{"compound": "Cu3NaO4", "space_group": "Pm-3n, cubic", "method": "DFT (r2SCAN)", "remark": "the magnetic order is undecided", "largest site-resolved magnetic moment [μB]": 0.27, "saturation magnetic polarisation J_s [T]": 0.00, "abs(P(E_F)) [%]": 0.00, "magnetic energy difference ΔE = E_other − E_FM (lowest-energy other order) [meV per magnetic atom]": -3}
{"compound": "Ca2O4Ta", "space_group": "Pbca, orthorhombic", "method": "DFT (r2SCAN)", "remark": "the magnetic order is undecided", "largest site-resolved magnetic moment [μB]": 0.29, "saturation magnetic polarisation J_s [T]": 0.00, "abs(P(E_F)) [%]": 0.00, "magnetic energy difference ΔE = E_other − E_FM (lowest-energy other order) [meV per magnetic atom]": -0.2}
{"compound": "LiMn2Si2Te6", "space_group": "P-31c, trigonal", "method": "DFT (r2SCAN)", "largest site-resolved magnetic moment [μB]": 4.38, "saturation magnetic polarisation J_s [T]": 0.35, "abs(P(E_F)) [%]": 98, "magnetic energy difference ΔE = E_other − E_FM (lowest-energy other order) [meV per magnetic atom]": 49}
{"compound": "Ba4Cu3O6(O2)", "space_group": "Cmcm", "method": "r2SCAN+U+rVV10", "largest site-resolved magnetic moment [μB]": 0.56, "saturation magnetic polarisation J_s [T]": 0.00, "magnetic energy difference ΔE = E_other − E_FM (lowest-energy other order) [meV per magnetic atom]": -163}
{"compound": "Zr12Co4As13", "space_group": "P-3m1", "method": "DFT (r2SCAN)", "remark": "the magnetic order is undecided", "largest site-resolved magnetic moment [μB]": 0.62, "saturation magnetic polarisation J_s [T]": 0.03, "abs(P(E_F)) [%]": 32, "magnetic energy difference ΔE = E_other − E_FM (lowest-energy other order) [meV per magnetic atom]": -1}
{"compound": "Al8PrTh3", "space_group": "Pmmn, orthorhombic", "method": "DFT (r2SCAN)", "remark": "4f moments left out", "largest site-resolved magnetic moment [μB]": 0.21, "saturation magnetic polarisation J_s [T]": 0.01, "abs(P(E_F)) [%]": 15}
{"compound": "AgMo2O7", "space_group": "P-421m", "method": "r2SCAN+U", "largest site-resolved magnetic moment [μB]": 0.44, "saturation magnetic polarisation J_s [T]": 0.00, "magnetic energy difference ΔE = E_other − E_FM (lowest-energy other order) [meV per magnetic atom]": -33}
{"compound": "C15 ZrZn2", "space_group": "Fd-3m", "method": "DFT (r2SCAN)", "largest site-resolved magnetic moment [μB]": 0.70, "saturation magnetic polarisation J_s [T]": 0.26, "abs(P(E_F)) [%]": 12, "magnetic energy difference ΔE = E_other − E_FM (lowest-energy other order) [meV per magnetic atom]": 51, "observed": "saturation magnetisation = 0.04 T"}
{"compound": "CoTe3", "space_group": "Im-3, cubic", "method": "DFT (r2SCAN)", "largest site-resolved magnetic moment [μB]": 1.54, "saturation magnetic polarisation J_s [T]": 0.16, "abs(P(E_F)) [%]": 98, "magnetic energy difference ΔE = E_other − E_FM (lowest-energy other order) [meV per magnetic atom]": 55}
{"compound": "Ba2EuZn2", "space_group": "I4/mmm, tetragonal", "method": "DFT (r2SCAN)", "largest site-resolved magnetic moment [μB]": 6.91, "saturation magnetic polarisation J_s [T]": 0.00, "abs(P(E_F)) [%]": 0.00, "magnetic energy difference ΔE = E_other − E_FM (lowest-energy other order) [meV per magnetic atom]": -63}
{"compound": "Hg30Be8SnTcSe40", "space_group": "P1", "method": "r2SCAN+rVV10", "remark": "the magnetic order is undecided", "largest site-resolved magnetic moment [μB]": 3.29, "saturation magnetic polarisation J_s [T]": 0.03, "magnetic energy difference ΔE = E_other − E_FM (lowest-energy other order) [meV per magnetic atom]": 0.0}
{"compound": "AsBiNiO5", "space_group": "P-1, triclinic", "method": "hybrid DFT (HSE06)", "largest site-resolved magnetic moment [μB]": 1.73, "saturation magnetic polarisation J_s [T]": 0.00, "magnetic energy difference ΔE = E_other − E_FM (lowest-energy other order) [meV per magnetic atom]": -3}
{"compound": "Bi31GdO16Se32", "space_group": "P1, triclinic", "method": "r2SCAN+rVV10", "remark": "the magnetic order is undecided", "largest site-resolved magnetic moment [μB]": 6.84}
{"compound": "As2CaMn2", "space_group": "P-3m1, trigonal", "method": "DFT (r2SCAN)", "largest site-resolved magnetic moment [μB]": 4.05, "saturation magnetic polarisation J_s [T]": 0.00, "magnetic energy difference ΔE = E_other − E_FM (lowest-energy other order) [meV per magnetic atom]": -329}
{"compound": "Ba7Cu8O48Si16Zn", "space_group": "P1, triclinic", "method": "hybrid DFT (HSE06)", "remark": "the magnetic order is undecided", "largest site-resolved magnetic moment [μB]": 0.74, "saturation magnetic polarisation J_s [T]": 0.00, "magnetic energy difference ΔE = E_other − E_FM (lowest-energy other order) [meV per magnetic atom]": -2.5}
{"compound": "Mn3Si", "space_group": "I-4, tetragonal", "method": "DFT (r2SCAN)", "largest site-resolved magnetic moment [μB]": 3.55, "saturation magnetic polarisation J_s [T]": 0.00, "abs(P(E_F)) [%]": 0.00, "magnetic energy difference ΔE = E_other − E_FM (lowest-energy other order) [meV per magnetic atom]": -61.2, "observed": "Mn3Si (Fm-3m): ordered moment = 0.19 μB (single crystal, for Mn, single-crystal neutron diffraction)"}
{"compound": "GdCu16Cd8Sn7Te23S8I", "space_group": "P1", "method": "r2SCAN+rVV10", "remark": "the magnetic order is undecided", "largest site-resolved magnetic moment [μB]": 6.97, "saturation magnetic polarisation J_s [T]": 0.05, "magnetic energy difference ΔE = E_other − E_FM (lowest-energy other order) [meV per magnetic atom]": 0.0}
{"compound": "CuHfNi4", "space_group": "P63mc, hexagonal", "method": "DFT (r2SCAN)", "remark": "the magnetic order is undecided", "largest site-resolved magnetic moment [μB]": 0.40, "saturation magnetic polarisation J_s [T]": 0.15, "abs(P(E_F)) [%]": 58, "magnetic energy difference ΔE = E_other − E_FM (lowest-energy other order) [meV per magnetic atom]": 2}
{"compound": "ZrTiGe", "space_group": "P4/nmm", "method": "DFT (r2SCAN)", "largest site-resolved magnetic moment [μB]": 0.71, "saturation magnetic polarisation J_s [T]": 0.00, "abs(P(E_F)) [%]": 0.00, "magnetic energy difference ΔE = E_other − E_FM (lowest-energy other order) [meV per magnetic atom]": -6}
{"compound": "Ba2CoCu3S4", "space_group": "C222, orthorhombic", "method": "DFT (PBEsol)", "largest site-resolved magnetic moment [μB]": 1.51, "saturation magnetic polarisation J_s [T]": 0.13, "abs(P(E_F)) [%]": 99, "magnetic energy difference ΔE = E_other − E_FM (lowest-energy other order) [meV per magnetic atom]": 24}
{"compound": "O36Pb12TcTi11", "space_group": "P4mm, tetragonal", "method": "DFT (r2SCAN)", "largest site-resolved magnetic moment [μB]": 1.49, "saturation magnetic polarisation J_s [T]": 0.00, "magnetic energy difference ΔE = E_other − E_FM (lowest-energy other order) [meV per magnetic atom]": -6}
{"compound": "NiO6V2", "space_group": "P2/m, monoclinic", "method": "r2SCAN+U", "remark": "the magnetic order is undecided", "largest site-resolved magnetic moment [μB]": 1.68, "saturation magnetic polarisation J_s [T]": 0.21, "magnetic energy difference ΔE = E_other − E_FM (lowest-energy other order) [meV per magnetic atom]": 0.0}
{"compound": "CeCuSi", "space_group": "P63/mmc, hexagonal", "method": "DFT (r2SCAN)", "remark": "the magnetic order is undecided", "largest site-resolved magnetic moment [μB]": 0.93, "saturation magnetic polarisation J_s [T]": 0.20, "abs(P(E_F)) [%]": 78, "magnetic energy difference ΔE = E_other − E_FM (lowest-energy other order) [meV per magnetic atom]": 7, "observed": "ordered moment = 1.25 μB (polycrystal, for Ce, 2.5 K, neutron powder diffraction), saturation moment per atom = 0.4 μB (powder, 4.2 K, magnetization to 35 T extrapolated to zero field)"}
{"compound": "Cu2FeInSe4", "space_group": "I-42m, tetragonal", "method": "r2SCAN+rVV10", "largest site-resolved magnetic moment [μB]": 3.51, "saturation magnetic polarisation J_s [T]": 0.00, "magnetic energy difference ΔE = E_other − E_FM (lowest-energy other order) [meV per magnetic atom]": -66}